compound & space group & system & method & remark & longitudinal sound speed in the polycrystalline material [km s⁻¹] & polycrystalline transverse sound velocity [km s⁻¹] & Debye temperature (elastic) [K] & measured \\
\hline
rock-salt InN & Fm-3m & on the lattice of ScN & MACE-MPA-0 (machine-learned potential) & - & 7.383 & 3.870 & 570.7 & unstrained InN (wurtzite, P63mc): Debye temperature 660 K (calorimetric, calorimetry) \\
L12 Ru3Nb & Pm-3m, No. 221 & pressure: 7.5 GPa & PET-OMAD-S (machine-learned potential) & - & 6.374 & 3.318 & 459.7 & - \\
rock-salt lead selenide & Fm-3m, No. 225 & - & PET-MAD-S 1.6 (machine-learned potential) & - & 3.090 & 1.658 & 178.1 & longitudinal speed of sound 3200 m/s (300 K, ultrasonic pulse-echo), transverse speed of sound 1750 m/s, or 1.75 km/s (300 K, ultrasonic pulse-echo), Debye temperature 138 K (200 K, calorimetric) \\
CaF2-type cobalt disilicide & - & - & PET-MAD-S 1.6 (machine-learned potential) & - & 6.965 & 3.489 & 502.4 & Debye temperature 520 K (calorimetric, low-temperature specific heat) \\
Bi3Lu4P & Pm-3m, No. 221 & in the unit cell of Lu4Sb3P & PET-MAD-S 1.6 (machine-learned potential) & - & 3.558 & 2.040 & 228.2 & - \\
Pd6FeMn & Fm-3m, No. 225 & - & PET-OMat-S (machine-learned potential) & - & 4.730 & 2.409 & 326.9 & - \\
AgSr2O6I & Fm-3m, No. 225 & - & PBE & doubtful & 4.419 & 1.502 & 206.2 & - \\
Cd3ZnTe4 & P-43m & - & CHGNet 0.3.0 (machine-learned potential) & - & 2.629 & 0.734 & 76.57 & - \\
wurtzite Si0.5Ge0.5 & P63mc, No. 186 & - & PBEsol & - & 6.323 & 3.806 & 452.8 & - \\
CaLu2S4 & Fd-3m, No. 227 & - & MACE-MPA-0 (machine-learned potential) & - & 4.091 & 1.756 & 200.0 & - \\
Bi2LaCaO6 & Fm-3m, No. 225 & - & PBE & - & 4.964 & 2.444 & 317.3 & - \\
PbCs2GeI6 & Fm-3m, No. 225 & - & PET-OMat-S+D3(BJ) (machine-learned potential) & - & 2.616 & 1.426 & 132.7 & - \\
pyrite-type ruthenium disulfide & - & - & PET-MAD-S 1.6 (machine-learned potential) & - & 7.218 & 4.327 & 578.0 & - \\
Al3As2Sb & Pm, No. 6 & - & PBE & - & 5.297 & 3.047 & 341.9 & - \\
cubic perovskite CsCdBr3 & Pm-3m & - & r2SCAN & - & 3.204 & 1.739 & 178.0 & - \\
triiron silicide & Pm-3n, No. 223 & - & SevenNet-l3i5 (machine-learned potential) & - & 6.157 & 3.059 & 454.9 & Fe3Si (Fm-3m): Debye temperature 501 K (from elastic constants at 0 K) \\